Computed values

Formula; Symmetry; Case; Functional; Remark; Calculated VBM–CBM gap [eV]; measured
Th₂Ge; -; (101)-oriented film, about 12 Å thick, with Zn for the outermost Ge; PBEsol; -; 0.00; -
Cu₃Sn (100) surface; I4/mmm, tetragonal; 9.6 Å film; HSE06; -; 0.00; bulk Cu3Sn (Cmcm): band gap 0 eV (metallic, no gap)
TlNO₂ (101̄0) surface; P3₁21, trigonal; 11.1 Å film; HSE12s; -; 3.48; -
MgGa₂ (110) surface; I4/mmm, tetragonal; 8.6 Å film; r2SCAN; -; 0.00; -
D019 Co3Pt; P63/mmc; (0001) surface, 4.1 Å film; HSEsol; -; 0.00; -
Hf2NiZnN; P4/nmm; (101) surface, 13.0 Å film; vdW-DF3-opt1; -; 0.00; -
NaLiCuF₆; P312, trigonal; -; r2SCAN+D3(BJ)-ATM; -; 0.00; -
ordered Ba₀.₅Sr₁.₅Zn (110) surface; P4mm, tetragonal; 8.3 Å film; r2SCAN+SOC; -; 0.00; -
Au₄In₂Sb (0001) surface; R3̄m, rhombohedral; 13.2 Å film; HSE06; -; 0.00; -
ordered SnGeSe₁.₇₅S₁.₂₅; P1, triclinic; -; HSE06; doubtful: the cells may differ in a second way, such as a distortion that only some of them made, so their differences needn't come from the stated change; 1.90; -
CdTe; Pmmn, orthorhombic; -; HSE06; -; 1.56; CdTe (F-43m): band gap 1.56 eV (0 K)
ordered ZrS₀.₅Se₁.₅; Pmn2₁, orthorhombic; free-standing 2D crystal, 1 layer; HSE06+D3; -; 1.26; -
NaCl-type SrSe; -; -; GW (G₀W₀@PBE); -; 3.39; band gap 3.81 eV (NaCl type, single crystal, 2 K, indirect, X conduction band to Gamma valence band)
NbPdGa (110) surface; I4mm, tetragonal; 10.2 Å film; HSE06; -; 0.00; -
ZrInAl₂ (100) surface; I4̄m2, tetragonal; 4.0 Å film; HSE06; -; 0.00; -
Pb₅SnTe₆ (010) surface; C2/m, monoclinic; 20.4 Å film; HSE06; -; 0.81; -
Li3TaNb2Co3Al3; Imm2; -; evGW0@PBEsol; -; 0.61; -
SrCa5O6; C2/m; (010) surface, 10.3 Å film; r2SCAN; -; 2.66; -
AsSeCl; C2/m, monoclinic; free-standing 2D crystal, 3 layers; r2SCAN+D3(BJ); -; 1.24; -
MnCo5; P4/mmm; (101) surface, 4.7 Å film; LDA; -; 0.00; -
HfZrW2C4; C2/m; (010) surface, 4.7 Å film; HSE06; -; 0.00; -
TaNi₃; -; (0001)-oriented film, about 13 Å thick, with Co for the outermost Ni; r2SCAN; -; 0.00; -
MnFe₃PtNi₃ (110) surface; P4mm, tetragonal; 5.5 Å film; HSE06; -; 0.00; -
K₂ZrF₆; C2/c, monoclinic; -; HISS; -; 9.21; -
Sc₆CN₂; -; (100)-oriented film, about 14 Å thick (on the ordered crystal's own axes); LDA; -; 0.00; -
Ag₂ZnSi₂; C2/m, monoclinic; -; rev-vdW-DF2; -; 0.00; -
InGaWO6; P-421m; -; HSE06; -; 3.04; -
GdB₂; -; (112̄0)-oriented film, about 8 Å thick, with Y for the outermost Gd; HSE06; -; 0.00; -
Hf₂TaS₄Se₂; C2/m, monoclinic; free-standing 2D crystal, 1 layer; r2SCAN+D3(BJ); -; 0.00; -
ordered In₀.₅Al₀.₅P₀.₂₅Sb₀.₇₅ (010) surface; Cm, monoclinic; 6.6 Å film; r2SCAN; -; 0.54; -
Rb₂MgCl₂Br₂; I4/mmm, tetragonal; -; HSEsol; -; 5.41; -
Sc₃CoAg₂ (010) surface; Cmmm, orthorhombic; 13.7 Å film; HSE06; -; 0.00; -